Calculated properties

orthorhombic ordered Ta0.25Nb0.75Ru (Imm2) by SCAN → density of states N(E) averaged over approximately E_F ± 0.4 eV 0.834 states/eV per atom
Mg3Pd3Zn2 (Immm) by PBEsol → density of states N(E) averaged over approximately E_F ± 0.4 eV 0.259 states/eV per atom, modulus of rigidity (Hill average) 44.84 GPa, Hill-averaged Young's modulus 117.6 GPa, Poisson's ratio (Hill) 0.311, longitudinal acoustic velocity (polycrystalline average) 4.779 km/s, transverse elastic wave velocity in the polycrystal 2.502 km/s
hexagonal CuZrSi (P-6m2) by SCAN → density of states N(E) averaged over approximately E_F ± 0.4 eV 0.491 states/eV per atom
monoclinic Au4Ta (C2/m) by HISS → density of states N(E) averaged over approximately E_F ± 0.4 eV 0.450 states/eV per atom
orthorhombic Al3GaLa (Fmm2) by PBEsol → density of states N(E) averaged over approximately E_F ± 0.4 eV 0.468 states/eV per atom
MgYScPt2 (F222) by r2SCAN → density of states N(E) averaged over approximately E_F ± 0.4 eV 0.632 states/eV per atom, maximum zone-centre phonon frequency ω_max of the modelled cell 354.0 cm-1
monoclinic GaLuY3B3 (Cm) by PBEsol → density of states N(E) averaged over approximately E_F ± 0.4 eV 0.691 states/eV per atom, modulus of rigidity (Hill average) 54.40 GPa, Hill-averaged Young's modulus 132.0 GPa, maximum zone-centre phonon frequency ω_max of the modelled cell 691.7 cm-1, Poisson's ratio (Hill) 0.213, longitudinal acoustic velocity (polycrystalline average) 4.839 km/s
1T-VSe2 (P-3m1) by rVV10 → density of states N(E) averaged over approximately E_F ± 0.4 eV 0.713 states/eV per atom, near-E_F spin polarization 27.40 %, maximum site-projected spin moment 0.834 μB
tetragonal Zr2CO (P4/mmm) by LDA → density of states N(E) averaged over approximately E_F ± 0.4 eV 0.361 states/eV per atom, maximum zone-centre phonon frequency ω_max of the modelled cell 566.8 cm-1
tetragonal ZnVSe2 (P-4m2) by vdW-DF-C09 → density of states N(E) averaged over approximately E_F ± 0.4 eV 0.639 states/eV per atom, maximum site-projected spin moment 2.607 μB
tetragonal AlCuMo (P4/nmm) by LDA → density of states N(E) averaged over approximately E_F ± 0.4 eV 0.432 states/eV per atom
monoclinic Zn2TeCl2 (C2/m) by r2SCAN+D3(BJ) → density of states N(E) averaged over approximately E_F ± 0.4 eV 0.113 states/eV per atom
SrCdCu4O6 (Pmm2), +3.6% biaxial strain in the (001) plane by WC → density of states N(E) averaged over approximately E_F ± 0.4 eV 0.332 states/eV per atom
trigonal Al4YZn (P-3m1) by r2SCAN → density of states N(E) averaged over approximately E_F ± 0.4 eV 0.436 states/eV per atom
CaF2-type nickel disilicide by HSEsol → density of states N(E) averaged over approximately E_F ± 0.4 eV 0.232 states/eV per atom
trigonal Al8LaCa3 (P3m1) by HSE06 → density of states N(E) averaged over approximately E_F ± 0.4 eV 0.426 states/eV per atom
trigonal NbTa4VC6 (P-3m1) by LDA → density of states N(E) averaged over approximately E_F ± 0.4 eV 0.379 states/eV per atom
geversite (platinum diantimonide), -0.75% isotropic strain within the (001) plane by r2SCAN → density of states N(E) averaged over approximately E_F ± 0.4 eV 0.133 states/eV per atom, ΔE vs. the undeformed cell 2.202 meV atom⁻¹, average of the two in-plane principal stresses (tension taken as positive) -2.114 GPa
orthorhombic SnNi5 (Cmmm) by PBEsol → density of states N(E) averaged over approximately E_F ± 0.4 eV 1.452 states/eV per atom
tetragonal Au4Si (I-42m) by HSE06 → density of states N(E) averaged over approximately E_F ± 0.4 eV 0.095 states/eV per atom
tetragonal PbSn8Ge (P4/m) by LDA (remark: doubtful) → density of states N(E) averaged over approximately E_F ± 0.4 eV 0.446 states/eV per atom
trigonal ScLuN2 (P3m1) by WC → density of states N(E) averaged over approximately E_F ± 0.4 eV 0.049 states/eV per atom
WVC2 (P-6) by HSE03 → density of states N(E) averaged over approximately E_F ± 0.4 eV 0.268 states/eV per atom
L10 PtNi by optB86b-vdW → density of states N(E) averaged over approximately E_F ± 0.4 eV 1.527 states/eV per atom, near-E_F spin polarization -33.64 %, maximum site-projected spin moment 0.708 μB; vs measured: Ni0.5Pt0.5 (alloy, Fm-3m): ordered moment 0.28 μB (for Ni, magnetic diffuse neutron scattering)